According to r2SCAN, Mg6GaGe2 (Immm, no. 71) has an average volume per atom of 21.8 Å³ per atom.

At the r2SCAN+rVV10 level, LiSnTe2 (R-3m, no. 166) shows an average volume per atom of 27.1 Å³ per atom.

At the r2SCAN level, Lu3SbO7 (Cmcm, no. 63) shows an average volume per atom of 12.6 Å³ per atom.

According to r2SCAN, Pt2In3 (P-3m1, no. 164) has an average volume per atom of 20.1 Å³ per atom.

When ThHg2 (P63/mmc) is measured, the volume is 24.96 Å³/atom (diffraction). According to r2SCAN, ThHg2 (P63/mmc, no. 194) has an average volume per atom of 25.9 Å³ per atom.

At the r2SCAN level, ZrW15C16 (Fmm2, no. 42) shows an average volume per atom of 10.6 Å³ per atom.

At the r2SCAN level, Ru3Al2Ge (Cmmm, no. 65) shows an average volume per atom of 13.3 Å³ per atom.

At the r2SCAN level, KGaTe2 (Fdd2, no. 43) shows an average volume per atom of 36.7 Å³ per atom.

In experiments on BAs (F-43m), the volume is 13.63 Å³/atom (diffraction). According to r2SCAN+rVV10, cubic boron arsenide has an average volume per atom of 13.6 Å³ per atom.

According to r2SCAN, Sr2CaRh (Cmcm) has an average volume per atom of 35.2 Å³ per atom.

In experiments on CoP2O6 (C2/c), the volume is 11.84 Å³/atom (diffraction). According to r2SCAN+U+rVV10, CoP2O6 (C2/c) has an average volume per atom of 11.7 Å³ per atom.

At the r2SCAN level, Ca2MoO5 (C2) shows an average volume per atom of 15.0 Å³ per atom.

According to HSE06, Mg2Mn2Nb2O9 (P-3c1, no. 165) has an average volume per atom of 11.2 Å³ per atom.

At the r2SCAN level, Sc2Zr8O19 (P-4m2) shows an average volume per atom of 11.4 Å³ per atom.

At the r2SCAN+U+rVV10 level, CrTi2O6 (P-31m, no. 162) shows an average volume per atom of 9.9 Å³ per atom.

At the r2SCAN level, CoP2 (P21/c) (no spin) shows an average volume per atom of 12.9 Å³ per atom.

At the r2SCAN level, Ag2Al13 (P-1, no. 2) shows an average volume per atom of 16.2 Å³ per atom.

At the HSE06 level, Ba2(CN2)F2 (P-3m1, no. 164) shows an average volume per atom of 20.2 Å³ per atom.

According to r2SCAN, Hf5O2N5 (C2/m, no. 12) has an average volume per atom of 11.6 Å³ per atom.

According to r2SCAN+U, LaY7Ni4F32 (Cm, no. 8) has an average volume per atom of 13.1 Å³ per atom.

According to r2SCAN+D4, hafnium trisulfide (P21/m, no. 11) has an average volume per atom of 20.7 Å³ per atom.

Experimentally, Fe2(SO4)3 (P21/c) has a volume of 12.11 Å³/atom (diffraction). According to r2SCAN+U, Fe2(SO4)3 (P21/c) has an average volume per atom of 12.3 Å³ per atom.

At the r2SCAN level, Tm2GeO5 (Pnma, no. 62) shows an average volume per atom of 12.5 Å³ per atom.

When Ca3Al2O6 (Pm-3m) is measured, the volume is 13.43 Å³/atom (diffraction). At the HSE06 level, tricalcium aluminate (I4/mmm, no. 139) shows an average volume per atom of 11.5 Å³ per atom.

At the r2SCAN+rVV10 level, AgAlSiSe4 (I-4, no. 82) shows an average volume per atom of 24.2 Å³ per atom.

According to r2SCAN, K2ZnGeS4 (I-4, no. 82) has an average volume per atom of 25.1 Å³ per atom.

At the HSEsol level, MoBe8Sn4Si3P16 (I-4, no. 82) shows an average volume per atom of 18.0 Å³ per atom.

At the HSEsol level, Cs2HgIBr3 (P21/m, no. 11) shows an average volume per atom of 42.7 Å³ per atom.

According to r2SCAN, HfZr2N2 (P-3m1, no. 164) has an average volume per atom of 14.3 Å³ per atom.

At the HSE06 level, LiMg2InTe4 (I-42m, no. 121) shows an average volume per atom of 33.7 Å³ per atom.

According to r2SCAN, NdPd2Pt3 (P6/mmm, no. 191) has an average volume per atom of 18.2 Å³ per atom.

According to r2SCAN, Zr5Ga2C3 (R-3m, no. 166) has an average volume per atom of 16.2 Å³ per atom.